Experimentally, ZnGeN2 (Pna21) has a volume of 11.40 Å³/atom (diffraction). PET-MAD-S 1.6+D3(BJ) (machine-learned potential) predicts that rhombohedral zinc germanium nitride (space group R3m, rhombohedral) has a mean atomic volume of 11.4 Å^3/atom.

MACE-MPA-0 (machine-learned potential) gives monoclinic V₃Mn₃Sn₂ (space group Pm, monoclinic) a mean atomic volume of 14.9 Å^3/atom.